{"formula": "MnZnP₄", "sg": "P2₁/c, monoclinic", "xc": "PBE", "lattice constant a [Å]": 8.964, "lattice constant b [Å]": 7.324, "lattice constant c [Å]": 7.659, "β of the conventional cell [°]": 102.4}
{"formula": "ScTiCN", "sg": "R3m, rhombohedral", "xc": "PBEsol", "density of states within about 0.2 eV of the Fermi level [states/eV per atom]": 0.114}
{"formula": "WSSe", "sg": "P3̄m1, trigonal", "case": "-2.4% uniaxial strain along [1-100]", "xc": "r2SCAN+rVV10", "calculated smallest direct gap [eV]": 1.970, "experimental value": "WSSe (alloy, P63/mmc): optical gap 1.77 eV (1 layer, micro-photoluminescence peak)"}
{"formula": "Ga₅Al₃N₈", "sg": "Cm, monoclinic", "case": "+2.4% biaxial strain in the (001) plane, other dimensions held", "xc": "PBE", "mean distance to the nearest neighbour [Å]": 1.951, "shortest distance from N to its first shell of neighbours [Å]": 1.920, "longest distance from N to its first shell of neighbours [Å]": 2.016}
{"formula": "GeSb₂SeTe₃", "case": "isolated sheet", "xc": "PBE0@PBE", "remark": "doubtful", "ionization potential [eV]": 6.05}
{"formula": "In₃Cu₅O₄", "sg": "Cm, monoclinic", "xc": "SevenNet-0 (machine-learned potential)", "remark": "without LO-TO splitting", "highest zone-center phonon [cm-1]": 659}
{"formula": "InGaAsSb", "sg": "R3m", "case": "on the lattice of InGaPSb", "xc": "revTPSS", "density of states within about 0.2 eV of the Fermi level [states/eV per atom]": 0.096}
{"formula": "HgGa2S4", "sg": "I-4", "case": "on the lattice of HgGa2Se4", "xc": "PET-OMat-S (machine-learned potential)", "shear modulus (Hill average) [GPa]": 18.85, "Young's modulus (Hill average) [GPa]": 43.99, "elastic constant C11 [GPa]": 38.34, "elastic constant C12 [GPa]": 10.94, "elastic constant C13 [GPa]": 14.45, "elastic constant C33 [GPa]": 42.64}
{"formula": "Sr2ZrMnO6", "sg": "P4/mmm", "xc": "PBE", "remark": "not the ground state", "largest spin moment on one atom [μB]": 2.747}
{"formula": "Sr₂HfSnO₆", "sg": "P4/mbm, tetragonal", "xc": "PBEsol", "remark": "doubtful", "hole mass (harmonic mean over directions) [m_e]": 2.215}
{"formula": "Sr₂Hg₂CTe", "sg": "P6̄, hexagonal", "xc": "PBEsol", "remark": "doubtful: it includes the strain energy of another functional's geometry", "formation energy [eV/atom]": -0.05}
{"formula": "Sn₂Ge₃", "sg": "Cm, monoclinic", "case": "+1.5% biaxial strain in the (001) plane", "xc": "LDA", "density of states within about 0.2 eV of the Fermi level [states/eV per atom]": 0.071}
{"formula": "WTa₃O₈", "sg": "Pmmm, orthorhombic", "xc": "PBE", "longest distance from Ta to its first shell of neighbours [Å]": 2.082}
{"formula": "Ga₄Al₄P₃As₅", "sg": "Pm, monoclinic", "case": "+1.6% uniaxial strain along [010], other dimensions held", "xc": "HSE06@PBE", "calculated smallest direct gap [eV]": 1.686}
{"formula": "Zr3Ti5Si8", "sg": "Pmm2", "case": "at 2 GPa", "xc": "r2SCAN", "density of states within about 0.4 eV of the Fermi level [states/eV per atom]": 0.514}
{"formula": "ZrSSe", "sg": "P3m1, trigonal", "xc": "PBE+D3(BJ)", "elastic constant C33 [GPa]": 47.31, "elastic constant C44 [GPa]": 13.57}